Computed values

Within r2SCAN meta-GGA, the tetragonal SrWO4(0 0 1) surface (t_film = 5.9 Å) is found to have an E_vac − E_CBM of 2.45 eV.
Hg3Zn3STe5 [P3m1] was studied in rSCAN (remark: doubtful: it includes the strain energy of another functional's geometry), where its E_form equals -0.37 eV/atom.
Li2AgCl3 [Immm] was studied in DFT (PBEsol), where its V/N equals 18.0 Å³/atom.
Within LDA (VWN), a two-dimensional structure of BN [Fmm2] (layer count 3) is found to have a calculated direct band gap of 4.024 eV. Experiment gives BN (hexagonal (layered), P63/mmc) a smallest direct gap of 6.42 eV (film, 300 K, photocurrent excitation spectroscopy).
Within DFT (PBEsol), the point defect Zn(Sn) (site 2 of 2) in AgCu2Sn [Pmm2] (12.5% Zn doping) is found to have a mean density of states in a window of roughly ±0.4 eV centred on EF of 0.274 states/eV per atom.
The neutral point defect Va(Si) (site 6 of 7) in VW4Ge3Si7 [Cm] (30 atoms per supercell, pure elements as reference) was studied in DFT (PBEsol), where its energy of formation equals 2.88 eV.
Within optB88-vdW, the AuNiSb2(11-20) surface [P-3m1] (t_film = 6.3 Å) is found to have an electron work function of 4.74 eV.
Within PBE+D3(BJ), Sn3PbI8 [P-3m1] is found to have an average high-frequency dielectric constant of 6.837 and a direction-averaged n(0) of 2.615.
MgZnCl4 [P2/m] was studied in LDA (VWN), where its electron effective mass equals 0.43 m0.
Within DFT (PBEsol), the YAgSb2(1 0 0) surface [P4/nmm] (t_film = 8.6 Å) (remark: doubtful) is found to have a mean density of states in a window of roughly ±0.2 eV centred on EF of 0.578 states/eV per atom.
The point defect Ba(Sr) in cubic SrTiO3 (1 of 8 replaced) was studied in r2SCAN meta-GGA, where its a equals 3.924 angstrom and its ΔV/V (per-atom volumes) equals 0.828 %.
Within DFT-LDA, a two-dimensional structure of LaYO2I2 [Imma] (layer count 2) is found to have an E_vac − E_CBM of 3.13 eV.